## Mg3La4Ge (space group P4/mmm), under biaxial strain of +1.5% in the (110) plane
r²SCAN results
cell length a: 4.006 Å
cell length c: 15.35 Å
crystal density: 4.729 g/cc
mean NN distance: 3.308 Å
minimum distance from Mg to its nearest neighbors: 3.416 Å
longest Mg–X distance (X = first-shell neighbor): 4.006 Å

## Zr3GeO8 (space group I-42m), uniaxial strain ∥ [001]: -0.8%
HSE06 results
cell length a: 5.011 Å
cell length c: 10.37 Å
crystal density: 6.048 g/cc
mean NN distance: 1.939 Å
minimum distance from Zr to its nearest neighbors: 2.043 Å
longest Zr–X distance (X = first-shell neighbor): 2.237 Å
observed: unstrained Zr3GeO8 (I-42m): a = 5.005, c = 10.452 Å (diffraction)